First-principles data

Crystal, Space group, Theory, Remark, Result, measured
orthorhombic HgCd3Se2Te2, Cmm2, DFT (PBEsol), -, cell volume per atom 31.3 Å³/atom, -
trigonal In2GaAl3Sb6, P3m1, Hartree-Fock, -, calculated band-gap energy 5.76 eV, -
rhombohedral Ba2BiSbO6, -, r2SCAN meta-GGA, -, lattice parameter a 6.080 Å; lattice constant c 14.73 Å; ρ 7.409 g/cm³; nearest-neighbor distance averaged over all atoms 2.186 Å, "a = 6.059, c = 14.781 Å (diffraction)"
Ac4AsPH4Br2, C2/m, DFT-LDA, -, cell volume per atom 21.2 Å³/atom, -
Hg4ZnS4Se, R3m, r2SCAN meta-GGA, without LO-TO splitting, highest Γ-point phonon frequency 312 cm^-1, -
Ga5PAs4, I-4, DFT (PBEsol), -, electron effective mass m* 0.04 m0, -
AgAlSTe, I212121, evGW@r²SCAN, -, calculated smallest direct gap 2.453 eV, -
cubic SrTiIrIn, F-43m, DFT (PBEsol), -, calculated smallest direct gap 0.752 eV, -